DFT results

cubic Mn$_2$NiSn in F$\bar{4}$3m by r²SCAN (remark: not the ground state) -> density of states within about 0.2 eV of the Fermi energy 1.074 states/eV per atom, avg. Fermi velocity v$_F$ 2.093 10⁵ m/s, degree of spin polarisation around E$_F$ -72.30 %, maximum site-projected spin moment 4.040 μB
monoclinic Al$_2$Si$_2$O$_7$ in C2/m by AM05 -> hole eff. mass (directional harmonic avg.) 1.960 m₀
Ti4CN3 in Pmmm by LAK -> density of states within about 0.2 eV of the Fermi energy 0.388 states/eV per atom
tetragonal Ga$_2$AlAs$_3$ in I$\bar{4}$m2, +2% biaxial strain in the (001) plane by GLLB-SC -> calculated E$_g$ (direct) 1.210 eV
MgHgS2 in Pmc21 by SOGGA11 -> cell volume per atom 26.2 A^3/atom
monoclinic ordered Sn$_{2.5}$Ge$_{0.5}$C$_2$ in Cm by r²SCAN -> calculated density 6.540 g/cc, average distance from each atom to its closest neighbor 2.235 Å, unit-cell parameter a 12.33 Å, cell length b 3.705 Å, c lattice constant 9.129 Å, β (conventional cell) 119.6 deg
hexagonal BaPd$_2$Cu$_3$ in P6/mmm by r²SCAN -> bulk resistivity at room temperature 11.1 uOhm cm
orthorhombic ZrPb in Cmcm by LDA -> cell volume per atom 23.7 A^3/atom
InGa3AlP5 in R3m, on the lattice of InGa3AlAs5 by HSE -> lowest q = 0 optical phonon frequency ν$_{opt}$ (minus sign if imaginary) 53.25 cm⁻¹
orthorhombic KCd$_2$InSe$_2$S$_2$ in Fmm2 by r²SCAN+D3(BJ) -> mean electronic dielectric constant ε$_∞$ 5.505, direction-averaged n(0) 2.346
tetragonal Lu$_2$PdAg in P4/mmm by HSE (remark: without LO-TO splitting) -> top zone-centre optical mode 122 cm⁻¹
CuSn2 in R-3m, on the lattice of AuSn2 by GGA-PBEsol -> bulk resistivity at room temperature 15.0 uOhm cm
tetragonal Sr$_2$PdAgN in P4/mmm by PET-OMAD-S (machine-learned potential) -> cell volume per atom 21.8 A^3/atom
trigonal Ca$_3$SrNb$_2$O$_9$ in P$\bar{3}$m1 by GGA-PBEsol -> calculated energy gap 3.04 eV
orthorhombic Mo$_2$RhIr in Pmmm by vdW-DF-C09 -> density of states within about 0.2 eV of the Fermi energy 0.505 states/eV per atom, avg. Fermi velocity v$_F$ 6.022 10⁵ m/s
rhombohedral NaPt$_2$Se$_3$ in R$\bar{3}$m by PET-OMat-S (machine-learned potential) -> G$_{Hill}$ 11.85 GPa, Hill-averaged Young's modulus 31.11 GPa, elastic modulus C$_{11}$ 79.81 GPa, elastic modulus C$_{12}$ 26.68 GPa, elastic modulus C$_{13}$ 16.17 GPa, elastic modulus C$_{33}$ 23.09 GPa
orthorhombic AuNCO in Cmcm by rVV10 (remark: doubtful) -> hole eff. mass (directional harmonic avg.) 0.522 m₀
orthorhombic anhydrous calcium sulfate in Pmn2$_1$ by r²SCAN (remark: without LO-TO splitting) -> top zone-centre optical mode 1153 cm⁻¹ [measured: CaSO4 (Cmcm): highest zone-centre phonon 1160 cm⁻¹ (Raman)]
tetragonal Pb$_2$CuO$_2$F$_2$ in I4/mmm by LDA -> calculated energy gap 0.00 eV
hexagonal BaRh in P6$_3$/mmc by HSE -> density of states within about 0.2 eV of the Fermi energy 0.424 states/eV per atom, avg. Fermi velocity v$_F$ 7.170 10⁵ m/s, G$_{Hill}$ 15.91 GPa, Hill-averaged Young's modulus 43.00 GPa, elastic modulus C$_{11}$ 61.22 GPa, elastic modulus C$_{12}$ 31.63 GPa
orthorhombic Mg$_2$PbSnS$_4$ in Pmm2 by r²SCAN -> cell volume per atom 22.0 A^3/atom
InGaAl3N5 in Imm2 by GGA-PBEsol -> cell volume per atom 11.6 A^3/atom
HfO2 in Pca21, at 10 GPa by r²SCAN -> cell volume per atom 10.5 A^3/atom [measured: HfO2 (P21/c) at ambient pressure: volume 11.53 Å³/atom (diffraction)]
tetragonal TaNi$_2$Cu in P4/mmm by MACE-MPA-0 (machine-learned potential) (remark: doubtful: the cell is unstable against strain in DFT) -> elastic modulus C$_{44}$ 81.07 GPa, Poisson's ratio (Hill) 0.408
cubic BaLa$_3$Pd in Pm$\bar{3}$m by WC -> density of states within about 0.2 eV of the Fermi energy 2.328 states/eV per atom
orthorhombic Ag$_2$GeSiSe$_4$ in Fmm2 by SevenNet-l3i5 (machine-learned potential) -> cell volume per atom 25.9 A^3/atom
trigonal CaBeAsH in P3m1 by r²SCAN -> cell volume per atom 14.6 A^3/atom
tetragonal Mn$_2$FeSn in P4/mmm by GGA-PBEsol -> cell volume per atom 13.2 A^3/atom
monoclinic FePtNi$_{10}$ in C2/m, -1.6% uniaxial strain along [010] by r²SCAN -> cell volume per atom 11.1 A^3/atom
monoclinic ordered GaP$_{0.5}$Sb$_{0.5}$ in Cm by r²SCANh -> calculated energy gap 1.13 eV
Pd2SeS3 in P-3m1 by LDA -> calculated energy gap 0.00 eV
tetragonal K$_2$Mg$_2$PSb in P4mm by r²SCAN -> enthalpy of formation -0.74 eV/atom